Computed values

formula & space group & case & theory & K0 [GPa] & measured \\
\hline
WMoSSe3 & Cm, #8 & - & PET-OMat-S+D3(BJ) (machine-learned potential) & 56 & - \\
InGaP2 & P3m1 & - & PET-OMAD-S (machine-learned potential) & 69 & - \\
magnesium metagermanate (MgGeO3) & C2/m, #12 & with the lattice vectors of MgSiO3 & rigid-ion Morse (force field) & 193 & unstrained MgGeO3 (ilmenite, R-3): bulk modulus 195 GPa \\
cubic STO & - & - & DFT (LDA) & 201 & bulk modulus 177 GPa (cubic perovskite, 298 K) \\
cubic perovskite cesium cadmium fluoride & Pm-3m, #221 & - & SevenNet-0 (machine-learned potential) & 54 & bulk modulus 63.31 GPa (cubic perovskite, 298 K, adiabatic, from single-crystal elastic constants, ultrasonic pulse) \\
gallium phosphate (GaPO4) & I-4, #82 & - & DFT (PBEsol) & 27 & - \\
NbTaSi2 & P4/mmm, #123 & with the lattice vectors of HfTaSi2 & DFT (PBEsol) & 134 & - \\
Fe2Cu2InAl & P-6m2 & - & PET-OMat-S (machine-learned potential) & 111 & - \\
Mo4Ag & I4/mmm & - & SevenNet-l3i5 (machine-learned potential) & 148 & - \\
TaNbMoP3 & R3, #146 & - & DFT (PBEsol) & 216 & - \\
TaNb4N5 & Amm2 & - & PET-OMat-S (machine-learned potential) & 321 & - \\
SnSi2Ge3 & I-4m2 & - & DFT (PBE) & 62 & - \\
ScNbIr6B & F-43m & - & MACE-MPA-0 (machine-learned potential) & 299 & - \\
CaSnGe2 & P4/mmm, #123 & - & PET-OMAD-S (machine-learned potential) & 57 & - \\
TiBiO3 & Pm-3m, #221 & - & DFT (LDA) & 208 & - \\
cubic PbHfO3 & Pm-3m & - & MACE-MPA-0 (machine-learned potential) & 172 & PbHfO3 (orthorhombic perovskite, Pbam): bulk modulus 142 GPa \\